Benchmark for C6H8ClNO2 (P21/c)

Volume
- measured: 10.25 Å³/atom (291 K, diffraction)
- calculated, r2SCAN+rVV10: 9.64 Å³/atom